{"formula": "niobium gallium silicide Nb2Ga3Si", "sg": "Fddd, no. 70", "xc": "DFT-PBEsol", "average volume per atom [Å3/atom]": 15.6}
{"formula": "SeO2 (selenium dioxide)", "sg": "Pmc2_1, no. 26", "case": "+1.5% biaxial strain parallel to (100)", "xc": "r²SCAN+D3(BJ)", "average volume per atom [Å3/atom]": 14.4, "measured": "unstrained SeO2 (P42/mbc): volume 14.65 Å³/atom (173 K, diffraction)"}
{"formula": "zirconium molybdenum nitride Zr4MoN5", "sg": "R-3m, no. 166", "xc": "rMS-RPBEl", "average volume per atom [Å3/atom]": 11.7}
{"formula": "Cr3FeCo4 intermetallic", "sg": "Pmm2, no. 25", "xc": "DFT-PBEsol", "average volume per atom [Å3/atom]": 10.2}
{"formula": "Na2S3Sb2Se", "sg": "Pm, no. 6", "xc": "DFT-r2SCAN", "average volume per atom [Å3/atom]": 23.8}
{"formula": "Fe2Pt6CuAg intermetallic", "sg": "Cm, no. 8", "xc": "DFT-PBEsol", "average volume per atom [Å3/atom]": 14.3}
{"formula": "Nb8Cr intermetallic", "sg": "I4/mmm, no. 139", "xc": "DFT-HSE06", "average volume per atom [Å3/atom]": 17.1}
{"formula": "C10H8N2", "sg": "P2_1/c, no. 14", "case": "at p = 4.5 GPa", "xc": "BEEF-vdW", "average volume per atom [Å3/atom]": 8.9, "measured": "C10H8N2 (P21/c) at ambient pressure: volume 10.67 Å³/atom (100 K, diffraction)"}
{"formula": "AgScInAl intermetallic", "sg": "Pmmm, no. 47", "case": "under uniaxial strain of +0.75% in the [010] direction", "xc": "MACE-MPA-0 (machine-learned potential)", "average volume per atom [Å3/atom]": 19.7}
{"formula": "CoTe", "sg": "P4/nmm", "xc": "rVV10", "average volume per atom [Å3/atom]": 21.9}
{"formula": "ordered Hg0.5Cd0.5S", "sg": "R3m, no. 160", "xc": "PET-OMAD-S (machine-learned potential)", "average volume per atom [Å3/atom]": 25.0}
{"formula": "hafnium zirconium nitride HfZr6N7", "sg": "R-3m, no. 166", "xc": "PET-OMat-S (machine-learned potential)", "average volume per atom [Å3/atom]": 12.1}
{"formula": "MnPt2Ni3 intermetallic", "sg": "Pmmm, no. 47", "case": "at p = 8 GPa", "xc": "PET-OMat-S (machine-learned potential)", "average volume per atom [Å3/atom]": 12.0}
{"formula": "Ta8Co", "sg": "I4/mmm", "xc": "DFT-HSE06", "average volume per atom [Å3/atom]": 17.1}
{"formula": "titanium nickel germanide TiNi3Ge2", "sg": "P6_3/mmc, no. 194", "xc": "DFT-PBEsol", "average volume per atom [Å3/atom]": 12.4}
{"formula": "B2OTi3", "sg": "C2/c, no. 15", "xc": "DFT-PBEsol", "average volume per atom [Å3/atom]": 10.5}
{"formula": "Hf3Rh2AuAl3 intermetallic", "sg": "P-62m, no. 189", "xc": "DFT-r2SCAN", "average volume per atom [Å3/atom]": 17.2}
{"formula": "PdO2F", "sg": "C2221", "xc": "DFT-r2SCAN", "average volume per atom [Å3/atom]": 11.5}
{"formula": "Mn4AuC2As", "sg": "P-6m2", "xc": "DFT-HSE06", "remark": "doubtful", "average volume per atom [Å3/atom]": 13.3}
{"formula": "W2Mo2CrN5", "sg": "P-6m2", "case": "P3m1 order with 18% unlike pairs", "xc": "DFT-PBEsol", "average volume per atom [Å3/atom]": 9.6}
{"formula": "layered LiCrO2", "sg": "R-3m", "case": "spins alternating (11-20) planes", "xc": "DFT-PBEsol", "average volume per atom [Å3/atom]": 8.5, "measured": "LiCrO2 (R-3m): volume 8.76 Å³/atom (diffraction)"}
{"formula": "Al2GaInP3Sb", "sg": "Ima2, no. 46", "xc": "DFT-HSE06", "average volume per atom [Å3/atom]": 23.7}
{"formula": "silver yttrium gallium selenide Ag3YGa2Se6", "sg": "I-4, no. 82", "xc": "DFT-HSE06", "average volume per atom [Å3/atom]": 27.0}
{"formula": "MnB4", "sg": "Pnnm", "xc": "PET-OMat-S (machine-learned potential)", "average volume per atom [Å3/atom]": 7.2, "measured": "MnB4 (C2/m): volume 7.33 Å³/atom (diffraction)"}
{"formula": "Ca2CoCu2O2S2", "sg": "I4/mmm, no. 139", "xc": "DFT-PBEsol", "average volume per atom [Å3/atom]": 13.7}
{"formula": "LaLuAl2O6", "sg": "P4/mmm", "case": "at 6 GPa", "xc": "DFT-PBEsol", "average volume per atom [Å3/atom]": 10.0}
{"formula": "FeCo2Ni2Pt", "sg": "Amm2", "case": "Amm2 order with 50% unlike pairs", "xc": "PET-OMat-S (machine-learned potential)", "average volume per atom [Å3/atom]": 11.8}
{"formula": "PdAu intermetallic", "sg": "Pm-3m, no. 221", "xc": "DFT (LDA)", "average volume per atom [Å3/atom]": 15.4}
{"formula": "ordered LaAs0.8Sb0.2", "sg": "I4/mmm, no. 139", "case": "-0.75% biaxial strain parallel to (001)", "xc": "DFT-r2SCAN", "average volume per atom [Å3/atom]": 30.5}
{"formula": "hafnium titanium tin sulfide Hf2Ti2SnS10", "sg": "C2/m, no. 12", "case": "+0.8% biaxial strain parallel to (100)", "xc": "r²SCAN+D3(BJ)", "average volume per atom [Å3/atom]": 21.4}
{"formula": "Li2ThBi2 intermetallic", "sg": "P-3m1, no. 164", "case": "at p = 3 GPa", "xc": "SevenNet-0 (machine-learned potential)", "average volume per atom [Å3/atom]": 27.2}
{"formula": "TaPtSe4", "sg": "P-3m1", "case": "P-3m1 order with 0% unlike pairs", "xc": "rev-vdW-DF2", "average volume per atom [Å3/atom]": 22.2}